YCuNiS$_4$ in P4$_1$22, tetragonal | r²SCAN+rVV10 | cell volume per atom: 18.7 A^3/atom
TiMo6Mn in R-3m | GGA-PBEsol | cell volume per atom: 14.7 A^3/atom
GdO in P4/mmm, tetragonal | r²SCAN | cell volume per atom: 21.2 A^3/atom
CuTaWO7 in P1 | r²SCAN+rVV10 | cell volume per atom: 12.8 A^3/atom
Co$_2$GaB in C2/m, monoclinic | r²SCAN | cell volume per atom: 9.9 A^3/atom
La2BiNiO6 in P-1 | r²SCAN+U+rVV10 | cell volume per atom: 14.0 A^3/atom
YNiBi in P4/nmm, tetragonal | r²SCAN | cell volume per atom: 22.4 A^3/atom
Cr2S3 in Pbcn | r²SCAN+rVV10 | cell volume per atom: 16.4 A^3/atom
LiBr in F$\bar{4}$3m, cubic | r²SCAN+rVV10 | cell volume per atom: 24.5 A^3/atom [measured: LiBr (Fm-3m): volume 20.81 Å³/atom (diffraction)]
NaCuTe in Pnma, orthorhombic | r²SCAN+rVV10 | cell volume per atom: 24.1 A^3/atom [measured: NaCuTe (P4/nmm): volume 22.73 Å³/atom (diffraction)]
ZnIn$_2$SiN$_4$ in Pmn2$_1$, orthorhombic | r²SCAN | cell volume per atom: 12.7 A^3/atom
AlSnTaO$_6$ in P2$_1$, monoclinic | r²SCAN+rVV10 | cell volume per atom: 10.6 A^3/atom
Ba$_3$P$_2$F$_4$ in C222$_1$, orthorhombic | r²SCAN | cell volume per atom: 23.5 A^3/atom
ZrSnGeO$_6$ in P4$_2$nm, tetragonal | r²SCAN+U+rVV10 | cell volume per atom: 11.3 A^3/atom
Zn$_2$FeScO$_5$ in Pca2$_1$, orthorhombic | r²SCAN+U | cell volume per atom: 11.6 A^3/atom
YMoSe$_3$ in C2/m, monoclinic | r²SCAN+rVV10 | cell volume per atom: 21.7 A^3/atom
TiRuTeO7 in P21 | r²SCAN+rVV10 | cell volume per atom: 10.8 A^3/atom
ordered HgTe$_{0.5}$Se$_{0.5}$ in Cmmm, orthorhombic | r²SCAN+rVV10 | cell volume per atom: 33.5 A^3/atom
Hf$_2$TiO$_5$ in Pbca, orthorhombic | r²SCAN+U | cell volume per atom: 12.0 A^3/atom
LuMgTiH$_7$ in P4mm, tetragonal | r²SCAN+rVV10 | cell volume per atom: 8.1 A^3/atom
V$_3$CP in Pnma, orthorhombic | r²SCAN | cell volume per atom: 11.3 A^3/atom
CaFeC$_2$ in Amm2, orthorhombic | r²SCAN | cell volume per atom: 13.1 A^3/atom
RbIn$_2$ in Pm$\bar{3}$m, cubic | r²SCAN | cell volume per atom: 42.7 A^3/atom
W$_6$Ge in P4/nmm, tetragonal | r²SCAN | cell volume per atom: 16.1 A^3/atom